Computed values

crystal	space group	method	volume per atom [Å³ per atom]	experimental value
InP	P42/mnm	Vashishta (force field)	27.6	InP (F-43m): volume 25.41 Å³/atom (diffraction)